Simulation summary

Calculations on TaCo3 (R-3m) with DFT (PBEsol) yield a formation energy of -0.28 eV/atom.

Calculations on V5WRu4 (P4/mmm) with rev-vdW-DF2 yield a formation energy of -0.21 eV/atom.

Calculations on FeV6W (Amm2) (-0.5% biaxial strain parallel to (001)) with DFT (r2SCAN) yield a longest distance from V to its first shell of neighbours of 3.018 Å and a strain normal to the (001) plane of 0.632 %.

With PBEsol+DMFT, we obtain for Nb3S6W (R3) a largest lasting moment of a d shell in the paramagnet of 0.211 μB, a largest instantaneous moment of a d shell of 1.715 μB and a mass enhancement of the quasiparticles of 1.112.

Calculations on HfZrFe4 (P-3m1) with MACE-MPA-0 (machine-learned potential) yield a formation energy of -0.29 eV/atom.

Calculations on chromium disilicide (CrSi2) (Fddd) (+3.38% [010]/[100] shear strain) with TASK yield an onset of strong absorption (10 per μm) of 1.124 eV, a reflectance at 589 nm of 50.84 %, a refractive index at 589 nm of 4.850, an extinction coefficient at 589 nm of 2.289, a refractive index at 193 nm of 2.959 and an extinction coefficient at 193 nm of 3.265. In the lab, CrSi2 (P6222) shows a refractive index of 5.3 (film, optical constants measured by Bost and Mahan).

Calculations on MgPb2Zn3Te6 (P3m1) (on the lattice of MgHg2Zn3Te6) with hybrid DFT (HSE06) yield a mean distance to the nearest neighbour of 2.687 Å and a mean distance from the Pb site to its 4 nearest neighbours of 3.011 Å.

With HSE06+D3, we obtain for C12Cl8N4S2 (C2/m) a theoretical smallest direct gap of 1.102 eV.

With DFT (LDA), we obtain for MnNiRhTa (I-4m2) a magnetic moment of 0.00 μB/atom.

Calculations on C18H15BrF3NO (P1) with HSE06+D3(BJ) (remark: doubtful) yield a hole mass (harmonic mean over directions) of 3.975 m_e.

Calculations on Rh10SiGe5 (Pm) with MS-PBEl (remark: doubtful: it includes the strain energy of another functional's geometry) yield a formation energy of -0.56 eV/atom.

With N12, we obtain for ordered Ga0.4Al0.6P (Cm) (uniaxially strained by +1.5% along [100]) a theoretical band gap of 1.77 eV.

Calculations on ramsdellite TiO2 (Pnma) (+3% uniaxial strain along [010]) with DFT (PBEsol) yield a volume of 11.5 Å³/atom. In the lab, unstrained TiO2 (Pnma) shows a volume of 11.43 Å³/atom (diffraction).

Calculations on Co2Fe5Ni5 (C2/m) (+1.12% [010]/[001] shear strain) with hybrid DFT (HSE06) yield a magnetic moment of 1.88 μB/atom.

Calculations on GePb4S2Se3 (R-3m) (-1% biaxial strain parallel to (11-20)) with SevenNet-l3i5 (machine-learned potential) yield a volume of 27.1 Å³/atom.

Calculations on ordered Sc0.375Ga0.125Al0.5N (Cm) (+2% biaxial strain parallel to (010)) with hybrid DFT (HSE06) yield a theoretical band gap of 4.20 eV.

Calculations on InS3Sb (P3m1) with rVV10 yield a shear modulus (Hill average) of 13.55 GPa, a Young's modulus (Hill average) of 36.55 GPa, an elastic constant C11 of 81.36 GPa, an elastic constant C12 of 46.47 GPa and an elastic constant C13 of 21.37 GPa.

Calculations on S4WZn (P2/c) with DFT (PBEsol) yield a formation energy of -0.39 eV/atom.

Calculations on COTe (R3m) (+2% uniaxial strain along [11-20], other dimensions held) with rVV10 (remark: doubtful: the differences between the cells may be largely numerical noise or rounding; without LO-TO splitting) yield a highest zone-center phonon of 1876 cm-1.

With DFT (r2SCAN), we obtain for BiCuO2 (P63/mmc) a theoretical smallest direct gap of 1.565 eV.

Calculations on B2CrGaO6 (R-3) (↑↑ spin arrangement) with hybrid DFT (HSE06) yield a largest spin moment on one atom of 2.885 μB.

Calculations on F6GeNaTl (F-43m) with DFT (LDA) yield a theoretical smallest direct gap of 5.061 eV.

With DFT (PBEsol), we obtain for BaSr3Cd4Bi4S2 (Amm2) a formation energy of -0.61 eV/atom.

With hybrid DFT (HSE06), we obtain for MgO5V2 (Cmcm) (+3.38% [001]/[100] shear strain) a magnetic moment of 0.25 μB/atom.

Calculations on CGe3Sn8 (P3m1) with hybrid DFT (HSE06) (remark: doubtful: it includes the strain energy of another functional's geometry) yield a formation energy of 0.33 eV/atom.

Calculations on ordered In0.2Al0.8P0.2Sb0.8 (R3m) with MACE-MPA-0 (machine-learned potential) yield a shear modulus (Hill average) of 22.99 GPa, a Young's modulus (Hill average) of 60.14 GPa, an elastic constant C11 of 85.47 GPa, an elastic constant C12 of 35.67 GPa, an elastic constant C13 of 32.25 GPa and an elastic constant C33 of 99.63 GPa.

Calculations on AlTi5 (Cmmm) (+0.8% biaxial strain parallel to (001)) with PET-MAD-S 1.6 (machine-learned potential) yield an energy relative to the unstrained cell of 0.895 meV/atom and a mean in-plane stress, positive in tension of 1.052 GPa.

With DD-r2SCANH, we obtain for C2H6Br5SeTa (Cmc21) (+0.8% biaxial strain parallel to (100)) a theoretical band gap of 4.04 eV.

With DFT (r2SCAN), we obtain for AlCuTe4Zn2 (C2) an energy relative to the I-42m order of 1.380 meV/atom.

Calculations on Ba2CuO6W (I4/mmm) (-1% biaxial strain parallel to (001)) with hybrid DFT (HSE06) yield a largest spin moment on one atom of 0.766 μB.

With r2SCAN+D3(BJ), we obtain for As2O9S2 (P21/c) (2 GPa) a longest distance from O to its first shell of neighbours of 1.758 Å and a change in volume of -7.654 %.

With DFT (PBEsol), we obtain for Nb2WVO8 (Cmmm) (remark: not the ground state) a magnetic moment of 0.17 μB/atom.